Calculated properties

Formula, Space group, Theory, Result, measured
MgAuGa, No. 216, r2SCAN, mean atomic volume 19.8 Å³/atom, "MgAuGa (P-62m): volume 17.62 Å³/atom (296 K, diffraction)"
BaHg2F6, No. 139, DD-r2SCANH with spin-orbit coupling, DD-r2SCANH minimum direct gap minus fundamental gap 0.00 eV, -
Ni4Be2GaSi, No. 123, r2SCAN, E_f -0.40 eV/atom, -
wurtzite-derived zinc silicon nitride, -, PBE, E_f -0.76 eV/atom, -
Hf2TcRu, No. 225, r2SCAN, E_f -0.72 eV/atom, -
Be(CN)2, P-43m, PBE, density ρ 1.32 g/cc; energy above the lowest-energy combination of other phases 268 meV atom⁻¹; cohesive energy per atom 6.09 eV/atom, -
Rb4MnF6, No. 123, r2SCAN+U, theoretical band gap 3.65 eV, -
CsHIF7, No. 2, PBE, theoretical Eg^dir 4.65 eV, -
TlBa2SbO6, No. 148, r2SCAN, theoretical band gap 0.83 eV, -
RbLuSe2, No. 194, r2SCAN+rVV10, density ρ 5.98 g/cc; energy above the lowest-energy combination of other phases -188 meV atom⁻¹; cohesive energy per atom 4.66 eV/atom, -
CuCo2O3, No. 166, r2SCAN+U, density ρ 5.97 g/cc; energy above the lowest-energy combination of other phases 84 meV atom⁻¹; electronic DOS g(EF) 0.44 per eV per atom, -
LuMn2Ge2, I4/mmm, r2SCAN, density ρ 8.18 g/cc; energy above the lowest-energy combination of other phases -26 meV atom⁻¹; cohesive energy per atom 4.21 eV/atom; electronic DOS g(EF) 0.58 per eV per atom, -
magnesium cyanamide, No. 166, r2SCAN+rVV10, static k value 7.9, -
Cs3TlF6, Fm-3m, PBEsol, theoretical band gap 3.67 eV, -
NiTeSe, No. 164, r2SCAN, mean atomic volume 20.7 Å³/atom, -
RbLaCdTe3, Cmcm, r2SCAN+rVV10, theoretical band gap 2.06 eV, -